First-principles data

PtTi₁₅O₃₂ (space group Fmmm, #69) was studied in r²SCAN, where its atomic volume equals 10 Å³/atom.

Within r2SCAN+rVV10, SbO(SO₄)F (space group P2₁/c, #14) is found to have a D_calc of 4.54 g/cc, an energy relative to competing phases of -42 meV per atom and a crystal binding energy relative to isolated atoms of 4.16 eV atom⁻¹.

Within r²SCAN, the (10-12) surface of Ca3CrN3 (space group P63/m) (no spin) is found to have a γ_surf of 1.0 J m⁻².

Ta₂Ga₅Al (space group P2₁, #4) was studied in r²SCAN, where its bulk modulus equals 145 GPa.

Within r2SCAN+rVV10, Ba3MgCdSb2Te2 (space group R3m) is found to have a computed minimum direct band gap of 1.05 eV.

In the lab, Sb2O3 (Pccn) shows a formation enthalpy of -1.469 eV/atom (298 K, assessed thermochemical value). Within r²SCAN, Sb₂O₃ (space group Pccn, #56) is found to have a ΔHf of -1.4 eV atom⁻¹.

NaCu₃Re₄O₁₂ (space group Im3̄, #204) was studied in r²SCAN, where its ΔHf equals -1.4 eV atom⁻¹.

Within HSE06, Ca₅O₄S (space group R3̄m, #166) is found to have a computed minimum direct band gap of 3.63 eV.

Within r2SCAN+rVV10, ZnSnS₂Cl₂ (space group P3̄m1, #164) is found to have an atomic volume of 22 Å³/atom.

Within r2SCAN+rVV10, a (112̄0)-oriented surface of RaTiO₃ (space group P6₃/mmc, #194) is found to have a γ_surf of 1.4 J m⁻².

Zn₅SnS₆ (space group C2/m, #12) was studied in r2SCAN+rVV10, where its bulk modulus equals 60 GPa.

Within r²SCAN, a (101̄8)-oriented surface of CoV₃N₄ (space group P6₃/mmc, #194) is found to have a WF of 4.0 eV.

Within HSE06, Y₁₅CdIn₁₅SiO₄₈ (space group P1, #1) is found to have a ΔHf of -2.6 eV atom⁻¹.

AgCu2O4 (space group P21) was studied in r²SCAN, where its modulus of elasticity in shear equals 46 GPa and its Young modulus equals 119 GPa.

Within HSE06, Sr8LaTa6O24 (space group P1) is found to have a computed bandgap of 1.4 eV.

A (011̄2)-oriented surface of Ca₂AlTaO₆ (space group R3, #146) was studied in r²SCAN, where its γ_surf equals 1.2 J m⁻².